Simulation summary

hafnium titanate (HfTiO4) [Pmmn, orthorhombic], at 8 GPa | optB88-vdW | volume: 10.2 Å³ per atom
L12 PtFe3 [Pm-3m] | PBE | volume: 13.0 Å³ per atom; vs measured: volume = 12.97 Å³/atom (diffraction)